Computed values

Crystal, Symmetry, Case, Functional, Remark, Static dielectric constant ε0, experimental value
cubic diamond (C), -, -1.5% uniaxial deformation along [110], r2SCAN+D3(BJ), -, 6, "unstrained C (diamond, Fd-3m): static permittivity = 5.68"
MgScGaO4, Imma, -, GGA-PBEsol, -, 13, -
vacancy-ordered double perovskite Cs2TeCl6, -, under 2 GPa, GGA-PBEsol, -, 7, -
SnGe2Si3N8, Pm, +1.2% biaxial strain parallel to (010), GGA-PBE, -, 10, -
AlCl3, C2/m, +1.5% biaxial strain parallel to (001), PBE+D3(BJ), -, 6, -
GaAl3O6, R-3, -, GGA-PBEsol, -, 10, -
wurtzite ZnTe, -, -, GGA-PBE, doubtful, 12, ZnTe (F-43m): static permittivity = 10.1 (300 K)
ZrPtGe, F-43m, under 4 GPa, GGA-PBEsol, -, 20, -
YGaAl2N4, P-42m, fixed ScGaAl2N4 cell, GGA-PBEsol, -, 10, -
TiO2, Fd-3m, "+3% (001) biaxial strain, out-of-plane dimension fixed", GGA-PBE, -, 9, "unstrained TiO2 (rutile, P42/mnm): static permittivity = 173 (single crystal, along the principal crystal axis)"
half-Heusler TiCoSb, F-43m, +2.4% biaxial strain parallel to (111), GGA-PBE, -, 33, -
TiGeSi4N8, F-43m, -, GGA-PBEsol, -, 15, -
3C-AlN, -, +1.6% biaxial strain parallel to (001), r²SCAN, -, 8, "AlN (F-43m): static permittivity = 8.07 (film, from the ellipsometric dielectric function)"
B4As3Sb, Cm, -, GGA-PBEsol, doubtful, 11, -
MgZnO2, P3m1, at 10 GPa, GGA-PBEsol, -, 7, -
layered hexagonal ScN, -, -1% uniaxial deformation along [0001], GGA-PBEsol, doubtful, 27, "ScN (Fm-3m): static permittivity = 29.5 (film, spectroscopic ellipsometry)"